When titanite-type CaGe2O5 in No. 15 (+1.2% biaxial strain in the (100) plane) is calculated with PBEsol, the hole mass (harmonic mean over directions) is 2.660 m_e, the energy relative to the unstrained cell is 2.799 meV/atom and the mean in-plane stress, positive in tension is 3.591 GPa. When C8H9NOS in No. 2 (at 4.5 GPa) is calculated with rVV10, the hole mass (harmonic mean over directions) is 1.866 m_e. When chalcopyrite CuGaTe2 in I-42d (+3% uniaxial strain along [100], other dimensions held) is calculated with GLLB-SC, the hole mass (harmonic mean over directions) is 0.141 m_e. In experiments on CuGaTe2 (I-42d), the hole mass is 0.65 m_e (powder, doped, 300 K, density-of-states mass from measured Seebeck and Hall data). We ran rSCAN on PbSnS2 in Amm2 (+1% biaxial strain in the (001) plane, other dimensions held) and found that its hole mass (harmonic mean over directions) is 0.229 m_e. When GaTaO4 in P1 is calculated with PBEsol (remark: doubtful), the hole mass (harmonic mean over directions) is 3.221 m_e. When Cs3Rb2AuSbAs in R3m is calculated with mBJ, the hole mass (harmonic mean over directions) is 1.210 m_e. When C2H5N3S3 in No. 9 is calculated with r²SCAN+D3(BJ), the hole mass (harmonic mean over directions) is 3.345 m_e. When LiFeBr2I2 in C2 is calculated with vdW-DF2 (remark: doubtful), the hole mass (harmonic mean over directions) is 2.293 m_e. We ran r²SCAN+D3(BJ) on C6H12 in P21/c (at 3 GPa) (remark: doubtful) and found that its hole mass (harmonic mean over directions) is 1.904 m_e. We ran sX-LDA on MnNiF6 in R-3 and found that its hole mass (harmonic mean over directions) is 5.484 m_e and its largest spin moment on one atom is 3.301 μB. We ran r²SCAN+D3(BJ) on BiSe2 in No. 2 (at 3 GPa) and found that its hole mass (harmonic mean over directions) is 0.252 m_e. When KSnAs in P63mc (+2% biaxial strain in the (10-10) plane, other dimensions held) is calculated with LDA, the hole mass (harmonic mean over directions) is 0.282 m_e, the energy relative to the unstrained cell is 5.063 meV/atom and the mean in-plane stress, positive in tension is 1.314 GPa. When Be3Zn3S4Te2 in No. 156 is calculated with r²SCAN, the hole mass (harmonic mean over directions) is 0.371 m_e. When Cs2PbZn2S4 in No. 12 (-0.8% biaxial strain in the (001) plane) is calculated with LDA, the hole mass (harmonic mean over directions) is 1.139 m_e. When C10H4Cl2N4Se4 in No. 14 (on the lattice of C10H4Cl2N4S4) is calculated with r²SCAN+D3(BJ), the hole mass (harmonic mean over directions) is 1.722 m_e. When AlBiO3 in No. 12 is calculated with TASK, the hole mass (harmonic mean over directions) is 1.783 m_e and the median energy of the optical transitions is 8.082 eV. When Ga2SnGeO7 in No. 8 (on the lattice of In2SnGeO7) is calculated with SG4 (remark: doubtful), the hole mass (harmonic mean over directions) is 1.735 m_e. When NaCaLuH6 in P-6 is calculated with optB86b-vdW, the hole mass (harmonic mean over directions) is 1.591 m_e. When C14H10As4 in No. 2 is calculated with r²SCAN+D3(BJ), the hole mass (harmonic mean over directions) is 0.754 m_e. We ran GLLB-SC on MgCd4Zn3S8 in P3m1 (+1.6% uniaxial strain along [0001]) and found that its hole mass (harmonic mean over directions) is 0.604 m_e. When La4SeS3O4 in No. 8 (at 4 GPa) is calculated with PBEsol (remark: doubtful), the hole mass (harmonic mean over directions) is 0.823 m_e. We ran PBEsol on Ga5P2AsSb2 in No. 119 (-3% biaxial strain in the (001) plane, other dimensions held) and found that its hole mass (harmonic mean over directions) is 0.120 m_e, its energy relative to the unstrained cell is 22.61 meV/atom and its mean in-plane stress, positive in tension is -5.252 GPa. When Ba2SnTe3 in No. 15 (+1.5% biaxial strain in the (001) plane) is calculated with AM05, the hole mass (harmonic mean over directions) is 1.011 m_e. When Ba2CN2H2 in No. 164 is calculated with rev-vdW-DF2, the hole mass (harmonic mean over directions) is 1.387 m_e, the elastic constant C11 is 62.33 GPa, the elastic constant C12 is 27.26 GPa, the elastic constant C13 is 29.25 GPa and the elastic constant C33 is 67.60 GPa. We ran PBEsol on Ba4Hf3O10 in I4/mmm (-2% uniaxial strain along [001]) (remark: doubtful) and found that its hole mass (harmonic mean over directions) is 1.455 m_e. We ran HSE06 on HgWO4 in No. 88 (remark: doubtful) and found that its hole mass (harmonic mean over directions) is 2.216 m_e. When ScTaO4 in No. 88 (at 20 GPa) is calculated with r²SCAN (remark: doubtful), the hole mass (harmonic mean over directions) is 1.486 m_e. We ran PBEsol on LiVRhTl in F-43m and found that its hole mass (harmonic mean over directions) is 0.307 m_e, its shear modulus (Hill average) is 37.21 GPa, its Young's modulus (Hill average) is 102.6 GPa, its elastic constant C11 is 173.1 GPa and its elastic constant C12 is 124.5 GPa. We ran PBEsol+U on NiO in No. 166 (-0.75% uniaxial strain along [1-100]) and found that its hole mass (harmonic mean over directions) is 0.912 m_e, its largest spin moment on one atom is 1.716 μB, its energy relative to the unstrained cell is 0.477 meV/atom and its uniaxial stress, positive in tension is -2.007 GPa. In the lab, unstrained NiO (rhombohedral, R-3m) shows an ordered moment of 2 μB (for Ni, neutron diffraction). In the lab, unstrained NiO (rocksalt, Fm-3m) shows a hole mass of 6 m_e. We ran WC on GaBN2 in No. 156 and found that its hole mass (harmonic mean over directions) is 0.706 m_e. We ran rev-vdW-DF2 on BaSrHfS4 in No. 65 (remark: doubtful) and found that its hole mass (harmonic mean over directions) is 0.800 m_e. When MgLa2SiO6 in No. 148 is calculated with vdW-DF-cx, the hole mass (harmonic mean over directions) is 1.826 m_e.